Simulation summary

1. GaAlSc8N10 in R-3m: DFT (PBE) calculated minimum direct band gap 1.145 eV
2. BP in P63/mmc: GFN1-xTB (tight binding) calculated minimum direct band gap 0.363 eV; vs experiment: BP (F-43m): smallest direct gap = 4.25 eV (film, photo- and electroreflectance)